Simulation summary

| Formula | Space group | Case | Theory | Remark | Result | expt. |
|---|---|---|---|---|---|---|
| InAlPSb | Cc | (010) surface, 8.5 Å film | HISS+SOC | - | computed E_g^dir 2.125 eV | - |
| tetragonal In2BSb3 | I-4m2 | Se_Sb center (next to 2 B), on 1 of 15 sublattice sites | DFT (r2SCAN) | doubtful: a label or description may not fit the structure that was computed | average distance from the impurity site to the 2 nearest atoms 2.388 angstrom | - |
| cubic YRuIn3 | Pm-3m | Pt_Ru center, on 1 of 6 sublattice sites | DFT-PBEsol | doubtful | substitutional energy -1.12 eV | - |
| Zr5CSb3 | P63/mcm | Na substituting for Zr (17-fold site), 1 in 20 | DFT (r2SCAN) | - | substitutional energy 1.68 eV | - |
| tetragonal Nb5W4 | I4/mmm | Hf_Nb center (8-fold site), on 1 of 15 sublattice sites | r2SCAN+SOC | - | density of electronic states g(E) within roughly 0.4 eV on either side of the Fermi level 0.821 states/eV per atom | - |
| rhombohedral CsAcS2 | R3m | neutral V_S center (site 2 of 2), 28-atom supercell | r2SCAN+rVV10 | - | net spin magnetisation per cell 0.000 Bohr magnetons; highest spin magnetic moment among all atomic sites 0.025 Bohr magnetons | - |
| CaGa2SiN4 | I-42m | - | DFT-PBEsol | - | elastic tensor component C13 140.8 GPa; elastic tensor component C33 133.3 GPa; elastic tensor component C44 124.0 GPa; ν (Hill average) 0.302; polycrystalline longitudinal sound velocity 7.216 km s⁻¹; S-wave velocity of the polycrystalline material 3.844 km s⁻¹ | - |
| monoclinic KTlO(010) surface | C2/m | 5.4 Å thick | DFT (r2SCAN) | - | specific surface energy 0.41 J m-2 | - |
| monoclinic Lu2TiSiO7 | Cm | - | DFT (r2SCAN) | - | length of lattice vector a 6.715 angstrom; cell length b 9.021 angstrom; c-axis length 4.973 angstrom | - |
| tetragonal SrLaNiO4(100) surface | I4mm | 9.5 Å thick | AM05 | doubtful: it includes the strain energy of another functional's geometry | specific surface energy 1.27 J m-2 | - |
| ε-Ag3Sn | Pmmn | (100) surface, 7.2 Å film | DFT-PBEsol | - | work function Φ 4.52 eV | - |
| hexagonal Bi3Se3O(0001) surface | P6_3/m | 15.1 Å thick | DFT (r2SCAN) | - | density of electronic states g(E) within roughly 0.2 eV on either side of the Fermi level 0.422 states/eV per atom | - |
| monoclinic lanthanum orthoantimonate(001) surface | C2/c | 8.2 Å thick | HLE16 | - | ionization potential (IP) 7.53 eV | - |
| InAl2NAs2 | Cm | - | hybrid DFT (HSE06) | - | computed band-gap energy 0.00 eV | - |
| trigonal Al5Si | P31m | Sb_Si center, on 1 of 12 sublattice sites | optB88-vdW | - | density of electronic states g(E) within roughly 0.4 eV on either side of the Fermi level 0.431 states/eV per atom | - |
| monoclinic NaMnSi2O6 | C2/c | neutral V_Mn center, 40-atom supercell | HLE16 | doubtful | computed maximum gap around the Fermi energy 1.647 eV | - |
| Hf2Ti2Al3 | Cmmm | neutral Al-on-Hf antisite, 28-atom cell, from the pure elements | DFT (LDA) | doubtful: it includes the strain energy of another functional's geometry | formation energy E_f 0.79 eV | - |
| W3Si4 | I4/mmm | - | DFT (r2SCAN) | - | length of lattice vector a 3.182 angstrom; c-axis length 19.00 angstrom | - |
| tetragonal Mg5Pd4Ni(101) surface | P4/mmm | 11.8 Å thick | DFT (LDA) | - | computed band-gap energy 0.00 eV | - |
| Cu3AsS4 | P-43m | Mo substituting for Cu, 1 in 12 | hybrid DFT (HSE06) | doubtful: a missing or small moment may come from starting with too little spin, or none | density of electronic states g(E) within roughly 0.4 eV on either side of the Fermi level 0.228 states/eV per atom | - |
| monoclinic zirconium ditelluride(010) surface | C2/m | 7.7 Å thick | vdW-DF3-opt1 | - | work function Φ 5.05 eV | - |
| ScSnTe | P4/nmm | Ti substituting for Sc, 1 in 8 | mBEEF | - | density of electronic states g(E) within roughly 0.4 eV on either side of the Fermi level 0.433 states/eV per atom | - |
| trigonal barium cuprate | P3_121 | - | DFT (r2SCAN) | - | length of lattice vector a 5.691 angstrom; c-axis length 6.943 angstrom | - |
| orthorhombic Pd8InGa2(001) surface | Immm | 6.1 Å thick | DFT-PBEsol | - | density of electronic states g(E) within roughly 0.2 eV on either side of the Fermi level 0.670 states/eV per atom | - |
| orthorhombic In2Ga5P2As5 | Imm2 | neutral V_As center (site 5 of 5), 28-atom simulation cell, with respect to the elemental phases | rev-vdW-DF2 | doubtful: it includes the strain energy of another functional's geometry | formation energy E_f 2.25 eV | - |
| monoclinic K3BP2 | C2/c | neutral Ar_i center, 24-atom simulation cell, with respect to the elemental phases | hybrid DFT (HSE06) | - | formation energy E_f 1.15 eV | - |
| triclinic Ga2NP | P1 | - | hybrid DFT (HSE06) | - | average volume per atom 15.3 Å³ per atom | - |
| tetragonal Mg2Sn5(100) surface | P4/mbm | 10.4 Å thick | DFT (r2SCAN) | doubtful | density of electronic states g(E) within roughly 0.2 eV on either side of the Fermi level 0.423 states/eV per atom | - |
| rhombohedral In3GaP4 | R3m | neutral V_P center (site 3 of 8), 48-atom supercell | hybrid DFT (HSE06) | - | computed maximum gap around the Fermi energy 0.688 eV; computed HOMO-LUMO gap 0.000 eV; highest spin magnetic moment among all atomic sites 0.091 Bohr magnetons | In0.75Ga0.25P (P63mc): band gap = 1.6 eV (nanostructure, 10 K, photoluminescence assigned to band-to-band emission) |
| orthorhombic LuBiO3 | Pnma | - | SevenNet-0+D3(BJ) (machine-learned potential) | - | average volume per atom 14.2 Å³ per atom | - |
| cubic ZrAuNi4 | F-43m | - | DFT (r2SCAN) | - | average volume per atom 13.0 Å³ per atom | - |
| hexagonal UHg2(10-10) surface | P6/mmm | 13.2 Å thick | SevenNet-l3i5 (machine-learned potential) | - | specific surface energy 0.87 J m-2 | - |